Within DFT (r2SCAN), Ta₄MoFe (P4/mmm) is found to have a maximum local moment m_max of 1.64 μ_B, a μ0M of 0.00 T, a magnitude of the spin polarisation P at the Fermi energy of 0.00 % and an energy gain of the FM state over the most stable alternative spin configuration of -8 meV per magnetic atom.

La6N5 (C2/m) was studied in r²SCAN+rVV10, where its maximum local moment m_max equals 0.03 μ_B, its μ0M equals 0.06 T and its magnitude of the spin polarisation P at the Fermi energy equals 1 %.

MgTi3O (Cmcm) was studied in DFT (r2SCAN) (remark: the magnetic order is undecided), where its maximum local moment m_max equals 0.23 μ_B, its μ0M equals 0.00 T, its magnitude of the spin polarisation P at the Fermi energy equals 0.00 % and its energy gain of the FM state over the most stable alternative spin configuration equals -3 meV per magnetic atom.

Mn3Fe2Si3 (P63/mcm) was studied in DFT (r2SCAN), where its maximum local moment m_max equals 3.21 μ_B, its μ0M equals 1.55 T, its magnitude of the spin polarisation P at the Fermi energy equals 22 % and its energy gain of the FM state over the most stable alternative spin configuration equals 18 meV per magnetic atom.

Within r²SCAN+U, Ni₄CoO₈ (C2/m) is found to have a maximum local moment m_max of 1.56 μ_B and a magnitude of the spin polarisation P at the Fermi energy of 100 %.

Within DFT (r2SCAN), Sr2MgReO6 (C2/m) is found to have a maximum local moment m_max of 0.47 μ_B, a μ0M of 0.10 T, a magnitude of the spin polarisation P at the Fermi energy of 100 % and an energy gain of the FM state over the most stable alternative spin configuration of 25 meV per magnetic atom.

Within DFT (r2SCAN), BiTi₂O₂ (I4/mmm) is found to have a maximum local moment m_max of 0.63 μ_B, a μ0M of 0.00 T, a magnitude of the spin polarisation P at the Fermi energy of 0.00 % and an energy gain of the FM state over the most stable alternative spin configuration of -44 meV per magnetic atom.

Co₅Ge (Cmmm) was studied in DFT (r2SCAN), where its maximum local moment m_max equals 1.82 μ_B, its μ0M equals 1.46 T, its magnitude of the spin polarisation P at the Fermi energy equals 44 % and its energy gain of the FM state over the most stable alternative spin configuration equals 117 meV per magnetic atom.

antiperovskite Mn3SnN (Pm-3m) was studied in DFT (r2SCAN) (remark: the magnetic order is undecided), where its maximum local moment m_max equals 3.17 μ_B, its μ0M equals 0.00 T, its magnitude of the spin polarisation P at the Fermi energy equals 0.00 % and its energy gain of the FM state over the most stable alternative spin configuration equals -195 meV per magnetic atom. Experiment gives it an ordered moment of 2.5 μB (powder, for Mn, 250 K, neutron diffraction) and a saturation moment per atom of 0.396 μB (perovskite, ferromagnetic, per Mn atom).

LaNiTeO6 (C2) was studied in DFT (r2SCAN) (remark: the magnetic order is undecided), where its maximum local moment m_max equals 0.85 μ_B, its μ0M equals 0.10 T and its energy gain of the FM state over the most stable alternative spin configuration equals 0.0 meV per magnetic atom.

Sc6CoRu5 (Immm) was studied in DFT (r2SCAN), where its maximum local moment m_max equals 1.31 μ_B, its μ0M equals 0.00 T, its magnitude of the spin polarisation P at the Fermi energy equals 0.00 % and its energy gain of the FM state over the most stable alternative spin configuration equals -20 meV per magnetic atom.

Mn₃Zn₁₁ (Immm) was studied in DFT (r2SCAN) (remark: the magnetic order is undecided), where its maximum local moment m_max equals 3.87 μ_B, its μ0M equals 0.00 T, its magnitude of the spin polarisation P at the Fermi energy equals 0.00 % and its energy gain of the FM state over the most stable alternative spin configuration equals -6 meV per magnetic atom.

CaVOS₂ (C2/m) was studied in r²SCAN+rVV10, where its maximum local moment m_max equals 1.15 μ_B, its μ0M equals 0.15 T, its magnitude of the spin polarisation P at the Fermi energy equals 81 % and its energy gain of the FM state over the most stable alternative spin configuration equals 5 meV per magnetic atom.

Sc₄PtAl (F4̄3m) was studied in DFT (r2SCAN), where its maximum local moment m_max equals 0.21 μ_B, its μ0M equals 0.09 T, its magnitude of the spin polarisation P at the Fermi energy equals 15 % and its energy gain of the FM state over the most stable alternative spin configuration equals 10 meV per magnetic atom.

Ba₂IrO₅ (Pnma) was studied in DFT (r2SCAN), where its maximum local moment m_max equals 1.02 μ_B, its μ0M equals 0.00 T and its energy gain of the FM state over the most stable alternative spin configuration equals -61 meV per magnetic atom.

Within r²SCAN+rVV10, linnaeite (cobalt(II,III) sulfide) is found to have a maximum local moment m_max of 1.97 μ_B, a μ0M of 0.00 T and an energy gain of the FM state over the most stable alternative spin configuration of -137 meV per magnetic atom.

Within DFT (r2SCAN), Nb₂FeCo₃ (P6₃/mmc) is found to have a maximum local moment m_max of 2.73 μ_B, a μ0M of 0.00 T, a magnitude of the spin polarisation P at the Fermi energy of 0.00 % and an energy gain of the FM state over the most stable alternative spin configuration of -7 meV per magnetic atom.

Within DFT (r2SCAN), La₅Si₃ (I4/mcm) is found to have a maximum local moment m_max of 0.36 μ_B, a μ0M of 0.05 T, a magnitude of the spin polarisation P at the Fermi energy of 43 % and an energy gain of the FM state over the most stable alternative spin configuration of 40 meV per magnetic atom.

Within r²SCAN+U, Ca₂MnTiO₆ (P2₁/c) is found to have a maximum local moment m_max of 2.55 μ_B, a μ0M of 0.00 T and an energy gain of the FM state over the most stable alternative spin configuration of -8 meV per magnetic atom.

Within DFT (r2SCAN), A15 Ti₃Au is found to have a maximum local moment m_max of 0.28 μ_B, a μ0M of 0.00 T, a magnitude of the spin polarisation P at the Fermi energy of 0.00 % and an energy gain of the FM state over the most stable alternative spin configuration of -4 meV per magnetic atom.

BaInO3 (Pm-3m) was studied in DFT (r2SCAN), where its maximum local moment m_max equals 0.33 μ_B, its μ0M equals 0.15 T, its magnitude of the spin polarisation P at the Fermi energy equals 100 % and its energy gain of the FM state over the most stable alternative spin configuration equals 20 meV per magnetic atom.

Li₂TiV₂O₆ (C2/m) was studied in r²SCANh, where its maximum local moment m_max equals 1.46 μ_B, its μ0M equals 0.00 T and its energy gain of the FM state over the most stable alternative spin configuration equals -45 meV per magnetic atom.

MgV2O5 (Cmcm) was studied in r²SCAN+rVV10, where its maximum local moment m_max equals 0.68 μ_B, its μ0M equals 0.00 T and its energy gain of the FM state over the most stable alternative spin configuration equals -4 meV per magnetic atom.

Mn₃As (Cmcm) was studied in DFT (r2SCAN), where its maximum local moment m_max equals 3.60 μ_B, its μ0M equals 0.00 T, its magnitude of the spin polarisation P at the Fermi energy equals 0.00 % and its energy gain of the FM state over the most stable alternative spin configuration equals -93 meV per magnetic atom.